Computed values

* ordered Sc$_{0.5}$In$_{0.5}$N (space group Pmn2$_{1}$, orthorhombic), +2.4% strain along [001], no Poisson relaxation: MACE-MPA-0 (machine-learned potential) ΔE vs. the undeformed cell 4.435 meV atom⁻¹, σ (uniaxial, tension positive) 3.812 GPa
* ordered Ga$_{0.5}$Al$_{0.5}$Sb (space group P3m1, trigonal), -0.75% uniaxial deformation along [11$\bar{2}$0]: PBE+D3 hole conductivity effective mass (directional harmonic mean) 0.104 m0
* VCrCl$_{6}$, atomically thin sheet: PBEsol workfunction 5.80 eV
* WMo3 (space group C2/m), -1.5% biaxial strain in the (010) plane: r²SCAN length of lattice vector a 9.345 Å, b lattice parameter 4.522 Å, cell length c 6.226 Å, calculated density 12.63 g/cc, average nearest-neighbour interatomic distance 2.695 Å, minimum distance from Mo to its nearest neighbors 2.694 Å
* AgCu3O2 (space group Cmce), +2% biaxial strain in the (001) plane: PET-OMAD-S (machine-learned potential) ΔE vs. the undeformed cell 1.118 meV atom⁻¹, avg. in-plane stress (+ = tension) 0.665 GPa
* silica (SiO$_{2}$) (space group Fd$\bar{3}$m, cubic), -2.4% uniaxial deformation along [001]: B3LYP calculated electronic band gap 7.30 eV; vs observed: unstrained SiO2 (quartz, P3121): band gap = 9.0 eV (approximate)
* Pt$_{3}$CoGeSi$_{3}$ (space group Pm, monoclinic): PBEsol mean atomic volume 14.3 Å³/atom
* rocksalt lead sulfide: PBE (remark: without LO-TO splitting) highest-frequency Γ mode without LO–TO splitting 45 cm-1; vs observed: highest zone-centre phonon = 65 cm⁻¹ (at 300 K)
* Ag$_{2}$InSn (space group Cmmm, orthorhombic): PET-MAD-S 1.6 (machine-learned potential) isotropic shear modulus μ (Hill approximation) 13.60 GPa, aggregate Young's modulus Y (VRH) 37.94 GPa, Poisson's ratio (Hill) 0.395, longitudinal sound velocity v$_{l}$ (polycrystalline) 2.968 km s⁻¹, transverse sound velocity v$_{t}$ of the polycrystalline aggregate 1.236 km s⁻¹, elastic Debye temperature θ$_{D}$ 151.0 K
* titanium dioxide(B) (space group C2/m, monoclinic), -2% uniaxial deformation along [010]: r²SCAN average electron effective mass 2.01 m0; vs observed: unstrained TiO2 (anatase, I41/amd): electron mass = 1 m_e (approximate)
* Sr$_{3}$Ni$_{6}$P$_{2}$Sb$_{4}$ (space group Immm, orthorhombic): PBE mean atomic volume 19.5 Å³/atom
* SrCo$_{2}$P$_{2}$O$_{8}$ (space group P$\bar{1}$, triclinic): PBE+U length of lattice vector a 5.079 Å, b lattice parameter 8.729 Å, cell length c 9.403 Å; vs observed: a = 5.021, b = 8.659 Å (295 K, powder X-ray diffraction, on the paper's own axes)
* rock-salt SrTe (space group Fm-3m), -3.6% biaxial strain in the (111) plane, other dimensions held: PBE0 calculated electronic band gap 2.74 eV; vs observed: unstrained SrTe (Fm-3m): smallest direct gap = 3.6 eV (optical spectroscopy)
* rocksalt titanium carbide (space group Fm$\bar{3}$m, cubic): PBEsol enthalpy of formation -0.93 eV/atom; vs observed: formation enthalpy = -44.1 kcal/mol (298 K, composition TiC0.996, corrected with newer TiO2 formation heat, combustion calorimetry)
* Zn3S4 (space group Fd-3m): PBE calculated density 4.055 g/cc, average nearest-neighbour interatomic distance 2.375 Å, length of lattice vector a 10.21 Å, average distance from the Zn site to the atoms in its nearest-neighbour shell 2.445 Å
* Sc2ZnSn (space group P4/mmm): PW91+SOC average DOS within approximately ±0.2 eV of the Fermi level 0.580 states/eV per atom, mean carrier speed at the Fermi energy 3.078 10⁵ m/s
* ReRu (space group P3m1), +3% biaxial strain in the (0001) plane: LDA (VWN) average DOS within approximately ±0.2 eV of the Fermi level 0.768 states/eV per atom
* L10 NiFe (space group P4/mmm), at 10 GPa: PBEsol DOS at E$_{F}$ 0.586 states/eV per atom, mean carrier speed at the Fermi energy 4.779 10⁵ m/s, spin polarization near E$_{F}$ -18.27 %, maximum site-projected spin moment 2.435 μ_B; vs observed: NiFe (alloy, Fm-3m) at ambient pressure: ordered moment = 2.6 μB (for Fe, neutron diffuse scattering)
* platinum ditelluride (PtTe$_{2}$), atomically thin sheet, biaxial in-plane strain ε = +2%: PBEsol electron affinity χ 4.13 eV
* Mn$_{2}$HgPb (space group P4/mmm, tetragonal): PBE (remark: not the ground state; without LO-TO splitting) highest-frequency Γ mode without LO–TO splitting 128 cm-1
* Co$_{3}$NiSi$_{8}$ (space group Cmmm, orthorhombic), at 15 GPa: revTPSS average DOS within approximately ±0.4 eV of the Fermi level 0.233 states/eV per atom
* ZnCd$_{2}$WN$_{4}$ (space group Pc, monoclinic), (001) plane strained biaxially by +1.5%, remaining dimensions unchanged: r²SCAN hole conductivity effective mass (directional harmonic mean) 1.285 m0, avg. in-plane stress (+ = tension) 4.321 GPa
* Ba$_{2}$Hf$_{2}$N$_{3}$F$_{3}$ (space group P4mm, tetragonal): LDA (remark: doubtful: it includes the strain energy of another functional's geometry) enthalpy of formation -2.40 eV/atom
* RbNiCl3 (space group P63/mmc), -3% biaxial strain in the (0001) plane: PET-OMat-S (machine-learned potential) mean atomic volume 24.4 Å³/atom; vs observed: unstrained RbNiCl3 (P63/mmc): volume = 24.74 Å³/atom (diffraction)
* ordered Sn$_{0.75}$Ge$_{0.25}$O (space group Cm, monoclinic): rev-vdW-DF2 (remark: doubtful: the cell's symmetry or starting geometry may have kept it from a lower structure) mean atomic volume 17.2 Å³/atom
* NbSnS4 (space group P-6m2): optB88-vdW (remark: without LO-TO splitting) highest-frequency Γ mode without LO–TO splitting 364 cm-1
* SnSi7Ge8 (space group P-4m2), at 4 GPa: LAK mean atomic volume 22.0 Å³/atom
* Ba$_{2}$LaNbO$_{6}$ (space group C2/m, monoclinic): PBEsol mean atomic volume 15.9 Å³/atom; vs observed: volume = 15.61 Å³/atom (300 K, diffraction)
* TaV2MoS6 (space group R3): PBE (remark: not the ground state) average DOS within approximately ±0.2 eV of the Fermi level 0.591 states/eV per atom, spin polarization near E$_{F}$ 58.33 %, maximum site-projected spin moment 1.302 μ_B
* GeSe, sheet, +1.5% biaxial strain in its plane: PET-OMat-S (machine-learned potential) ΔE vs. the undeformed cell 2.786 meV atom⁻¹, average in-plane stress (tensile positive) 0.661 N/m
* ordered InP$_{0.2}$As$_{0.8}$ (space group R3m, rhombohedral): GFN1-xTB (tight binding) mean atomic volume 27.8 Å³/atom
* PtGeNi$_{2}$Si$_{4}$ (space group P2/m, monoclinic): PBE calculated electronic band gap 0.00 eV